DFT results

Task: estimate the GW (G0W0@HSE06) result for Al₂Se₄Te in I4/m (uniaxial strain ∥ [110]: -3%, transverse dimensions constant).
Answer: calculated smallest direct gap 3.071 eV

Q: What does vdW-DF3-opt1 give for O in Cmcm?
A: The calculated smallest direct gap is 1.061 eV.

Experimentally, SrZnO2 (Pnma) has a band gap of 3.95 eV (nanostructure, optical absorption edge).
Task: estimate the vdW-DF result for SrZnO2 in R-3m (+1% biaxial strain in the (10-10) plane).
Answer: calculated smallest direct gap 2.658 eV

Q: What does MN15 give for Cd5SSe3Te in Imm2?
A: The calculated smallest direct gap is 2.303 eV.